First-principles data

Formula; Space group; System; Theory; Result; experimental value
monoclinic lanthanum orthotantalate; -; Eu_La, 1 out of 4; GGA-PBEsol; "lattice constant a 7.616 Å; lattice parameter b 5.484 Å; c-axis lattice parameter 7.745 Å; doped-site bond distance d_avg, averaged over the 8 nearest neighbours 2.464 Å; relative change in volume per atom -1.309 %"; -
ordered Ge2.5Si4.5C; Cm; Pb_Si (site 6 of 9), 1 out of 27; r²SCAN; "lattice constant a 6.516 Å; lattice parameter b 3.762 Å; c-axis lattice parameter 24.74 Å; doped-site bond distance d_avg, averaged over the 4 nearest neighbours 2.551 Å; relative change in volume per atom 1.692 %"; -
titanium hafnium tantalum selenide TiHf2TaSe8; P2/m; Nb_Hf (site 1 of 2), 1 out of 4; r2SCAN+D3(BJ); "lattice constant a 6.239 Å; lattice parameter b 3.599 Å; c-axis lattice parameter 12.34 Å; doped-site bond distance d_avg, averaged over the 6 nearest neighbours 2.607 Å; relative change in volume per atom -2.201 %"; -
BaPd2InAl; Cmme; -; r²SCAN; "lattice constant a 6.547 Å; lattice parameter b 6.551 Å; c-axis lattice parameter 10.65 Å"; -
lanthanum palladium silver germanide La2Pd3AgGe4; C222; Si_Ge (site 1 of 3), 1 out of 12; r²SCAN; "lattice constant a 6.196 Å; lattice parameter b 6.218 Å; c-axis lattice parameter 10.24 Å; doped-site bond distance d_avg, averaged over the 4 nearest neighbours 2.446 Å; relative change in volume per atom -0.519 %"; -
Mg-Sc-Zr compound Mg3Sc12Zr; P4/mmm; La_Sc (site 2 of 5), 1 out of 24; r²SCAN; "lattice constant a 4.599 Å; c-axis lattice parameter 18.56 Å; doped-site bond distance d_avg, averaged over the 12 nearest neighbours 3.281 Å; relative change in volume per atom 0.972 %"; -
magnesium copper tin sulfide MgCu2SnS4; I-42m; -; HSE06; "lattice constant a 5.550 Å; c-axis lattice parameter 10.86 Å"; -
Mg-La-Y-Co compound MgLa2YCo; P4/mmm; -; r²SCAN; "lattice constant a 5.199 Å; c-axis lattice parameter 5.580 Å"; -
ordered GaAs0.75Sb0.25; Pmm2; -; r²SCAN; "lattice constant a 4.092 Å; lattice parameter b 8.193 Å; c-axis lattice parameter 5.771 Å"; -
Rh-Ni compound Rh3Ni4; -; slab model of the (001) surface, ≈12-Å-thick layer, film plane {100} in the underlying cubic frame; GGA-PBEsol; "lattice constant a 2.607 Å; mean NN distance 2.498 Å; thickness d from the bottommost to the topmost atom 10.28 Å"; -
MoAl5; C2/c; Sb substituting for Mo, 1 in 6; r²SCAN; "lattice constant a 8.554 Å; lattice parameter b 4.928 Å; c-axis lattice parameter 9.339 Å; doped-site bond distance d_avg, averaged over the 12 nearest neighbours 2.898 Å; relative change in volume per atom 3.016 %"; -
mercury zinc telluride HgZn6Te7; P1; -; r²SCAN; "lattice constant a 4.363 Å; lattice parameter b 7.562 Å; c-axis lattice parameter 13.12 Å"; -
chromium hafnium titanium nitride Cr3HfTi2N6; P3m1; -; r²SCAN; "lattice constant a 3.033 Å; c-axis lattice parameter 14.48 Å"; -
L12 AgPt3; -; -; r²SCAN; "lattice constant a 3.967 Å; ρ_calc 18.43 g/cm^3; mean NN distance 2.805 Å; shortest interatomic distance d_min 2.805 Å"; a = 3.9 Å (AuCu3 I type (L1_2))
potassium manganese iodide K2MnI5; I4mm; -; r²SCAN; "lattice constant a 8.500 Å; c-axis lattice parameter 9.660 Å"; -
ZrGe2O6; C2/c; Sn substituting for Zr, 1 in 4; r²SCAN; "lattice constant a 10.18 Å; lattice parameter b 9.286 Å; c-axis lattice parameter 5.651 Å; doped-site bond distance d_avg, averaged over the 6 nearest neighbours 2.075 Å; relative change in volume per atom -1.475 %"; -
BrFSn; P2_1/m; -; r2SCAN+rVV10; "lattice constant a 6.190 Å; lattice parameter b 4.343 Å; c-axis lattice parameter 6.359 Å; ρ_calc 4.768 g/cm^3; mean NN distance 2.372 Å; lattice angle β of the conventional cell 117.5 deg"; -
lead tin sulfide PbSnS2; P1; Br_S (site 2 of 6), 1 out of 12; GGA-PBEsol; "lattice constant a 4.154 Å; lattice parameter b 7.223 Å; c-axis lattice parameter 10.93 Å; doped-site bond distance d_avg, averaged over the 6 nearest neighbours 3.111 Å; relative change in volume per atom 2.590 %"; -
calcium platinum silicide Ca2Pt6Si3; P31m; As_Si, 1 out of 9; r²SCAN; "lattice constant a 7.316 Å; c-axis lattice parameter 4.191 Å; doped-site bond distance d_avg, averaged over the 5 nearest neighbours 2.507 Å; relative change in volume per atom 0.676 %"; -
As3S6Sc; P2_1/m; Cd_As (site 1 of 3), 1 out of 12; r2SCAN+D3(BJ); "lattice constant a 10.97 Å; lattice parameter b 3.537 Å; c-axis lattice parameter 11.19 Å; doped-site bond distance d_avg, averaged over the 3 nearest neighbours 2.633 Å; relative change in volume per atom -1.727 %"; -
Ru-Sn compound RuSn2; I4/mcm; -; r²SCAN; "lattice constant a 6.379 Å; c-axis lattice parameter 5.772 Å"; a = 6.389, c = 5.693 Å (diffraction)
calcium cadmium oxide Ca2CdO3; P-3m1; Cl_O (next to 3 Ca and 3 Cd), 1 out of 12; r²SCAN; "lattice constant a 3.453 Å; c-axis lattice parameter 8.409 Å; doped-site bond distance d_avg, averaged over the 6 nearest neighbours 2.643 Å; relative change in volume per atom 6.360 %"; -
rhombohedral elemental antimony; -; -; r²SCAN; "lattice constant a 4.341 Å; c-axis lattice parameter 11.59 Å"; a = 4.308, c = 11.274 Å (α, 298 K, average of several determinations, X-ray diffraction)
gadolinium copper oxide GdCuO2; P6_3/mmc; In_Gd, 1 out of 8; GGA-PBEsol; "lattice constant a 3.562 Å; c-axis lattice parameter 11.26 Å; doped-site bond distance d_avg, averaged over the 6 nearest neighbours 2.222 Å; relative change in volume per atom -1.394 %"; -